First-principles data

rhombohedral Sb [R3̄m] by r2SCAN => lattice constant a 4.342 Å, lattice constant c 11.61 Å [experiment: a = 4.3, c = 11.252 Å (A7, alpha-arsenic type)]
(100)-oriented Mn₃B₄ surface [Immm], thickness t = 7.3 Å by HSE03 (remark: doubtful) => work function 4.3 eV
Ba3Sr3AgZn2 [P31m], neutral Sr vacancy, 27-atom cell by r2SCAN => density of states within about 0.4 eV of the Fermi level 1.151 states/eV per atom
TiSiO₄ [P4̄2₁m] by r2SCAN => calculated smallest direct gap 2.033 eV
Rh₂PtSn [P4/mmm], neutral missing platinum atom (VPt), calculated in a cell of 32 atoms by MS-PBEl => density of states within about 0.4 eV of the Fermi level 0.775 states/eV per atom
Chevrel-phase SrMo₆S₈ by r2SCAN+SOC => density of states within about 0.4 eV of the Fermi level 0.495 states/eV per atom
LiTaCoGa [F-43m], (110) surface, 6.2 Å film by r2SCAN => work function 3.5 eV
Na₂HgBr₄ [Cmmm], neutral missing sodium atom (VNa), 28-atom simulation cell, with respect to the elemental phases by PBEsol => defect formation energy 4.0 eV
Ba₄SeTe₃ [Pmmm], neutral missing barium atom (VBa) (site 3 of 3), calculated in a cell of 32 atoms by HSE06 (remark: doubtful) => net spin moment of the cell 2 μB
TiCo2Al3 [P4/mmm], (110) surface, 9.9 Å film by HSE06 => calculated band gap 0.0 eV
HgZnTe₂ [I4̄2d], antimony-for-tellurium substitution (SbTe), substitution level 1/16 by r2SCAN => substitution energy 1.2 eV
TlIn₄I₅ [Immm], neutral missing iodine atom (VI) (site 1 of 3), calculated in a cell of 30 atoms by r2SCAN => mean outward shift of the defect site's first shell of neighbours -0.300 Å, largest shift of a host atom 0.303 Å
Hf2VC3 [P-3m1], (10-10) surface, 8.2 Å film by r2SCAN => density of states within about 0.2 eV of the Fermi level 0.439 states/eV per atom
Mo₂STe₃ [C2/m], 2D form, thickness 1 layer by HSE06 (remark: doubtful) => electron affinity 4.1 eV
MgCu₂Zn₄ [I4/mmm] by PET-OMat-S (machine-learned potential) => lowest optical phonon at the zone centre (negative if imaginary) 75.56 cm⁻¹
Ba₂CaAg₂S₄ [C2/m] by vdW-DF-C09 => mean electron mass 0.29 electron masses
Ga₇Te₁₀ [R32] by rev-vdW-DF2 (remark: doubtful: it includes the strain energy of another functional's geometry) => energy of formation -0.3 eV per atom [experiment: formation enthalpy -958 kJ/mol (relying on a tabulated enthalpy of Ga₂Te₃, at 298 K, by the electromotive force method)]
(110)-oriented MgHgSe₂ surface [I4̄2d], thickness t = 8.5 Å by HSE06 => mean distance to the nearest neighbour 2.550 Å, distance between the film's outermost nuclei 6.952 Å, shortest distance between two atoms 2.512 Å
Zr₄AsSe₂S₃ [C2/m] by TM (remark: doubtful: it includes the strain energy of another functional's geometry) => energy of mixing from Zr4AsSe5 and Zr4AsS5 in the C2/m structure -10.61 meV/atom
Pb8Bi4IBr3 [R-3m] by PBEsol => energy of formation -0.3 eV per atom
Pd5Ag2Bi [C2/m], neutral Ag vacancy, 32-atom cell, from the pure elements by r2SCAN => defect formation energy 1.4 eV
(100)-oriented Cs₂MgSnTe₄ surface [I4̄2m], thickness t = 9.0 Å by HSE06 => calculated smallest direct gap 2.430 eV
(001)-oriented CaMg₄Au₂ surface [P4₂/mnm], thickness t = 8.9 Å by HSE06 => work function 3.5 eV
Sc₂PAs [R3̄m] by PBEsol => volume 19 Å³ per atom
GaAl3BAs5 [Imm2] by PBEsol => mean electron mass 0.18 electron masses
HfSnO₄ [P4̄2₁m], gallium-for-tin substitution (GaSn), substitution level 1/4 by r2SCAN (remark: doubtful) => net spin moment of the cell 0.926 μB
BaNb₆ZnO₉ [I2₁2₁2₁], two solute atoms far from each other by r2SCAN => density of states within about 0.4 eV of the Fermi level 0.333 states/eV per atom
(100)-oriented CaTiN₂ surface [Pmmn], thickness t = 3.6 Å by HISS (remark: doubtful: it includes the strain energy of another functional's geometry) => surface energy 1.2 J/m²
Zn₂CdIn₃P₃Se₃ [Cm] by HSE06 => volume 25 Å³ per atom
CsKAg₂F₆ [I422] by r2SCAN => energy of formation -2.1 eV per atom
In2HfO5 [Cmcm], (001) surface, 10.7 Å film by HISS+SOC => electron affinity 3.0 eV
(110)-oriented RhCo₄ surface [I4/mmm], thickness t = 5.4 Å by MACE-MPA-0 (machine-learned potential) => surface energy 2.4 J/m²